1. Na2Br3 (space group R-3c, rhombohedral): PET-OMat-S (machine-learned potential) (remark: doubtful: it relaxed to a cell whose proportions differ from the given one's by over 8%) volume per atom 31.0 Å3/atom
2. Cd5Zn3S4Se4 (space group Cm, monoclinic): PBEsol volume per atom 24.2 Å3/atom
3. WMoS3Se (space group Cm, monoclinic), -3% (100) biaxial strain: PBE+D3(BJ) volume per atom 17.0 Å3/atom
4. PbSbCl (space group P3m1, trigonal): PBE volume per atom 33.7 Å3/atom
5. Pt2Si3C3Sn2 (space group P3m1, trigonal): rVV10 volume per atom 15.5 Å3/atom
6. WMo3N4 (space group P63mc, hexagonal), -2% (0001) biaxial strain: r²SCAN volume per atom 9.8 Å3/atom
7. TaIrSi2 (space group Pmn21, orthorhombic): PET-OMat-S (machine-learned potential) volume per atom 14.5 Å3/atom
8. L12 LaPb3 (space group Pm-3m, cubic), -2% (001) biaxial strain: PBEsol volume per atom 28.6 Å3/atom; vs lab value: unstrained LaPb3 (Pm-3m): volume 30.16 Å³/atom (diffraction)
9. Fe3Co4 (space group R-3m, rhombohedral), [11-20] axis strained uniaxially by +1.6%: MEAM (force field) volume per atom 11.6 Å3/atom
10. In2AlP3 (space group P3m1, trigonal): MACE-MPA-0 (machine-learned potential) volume per atom 24.6 Å3/atom
11. Pb2ZrTiO6 (space group P4/mmm), at 7.5 GPa: PBEsol volume per atom 12.6 Å3/atom
12. Ga5AlN4As2 (space group P3m1, trigonal): PBEsol volume per atom 14.6 Å3/atom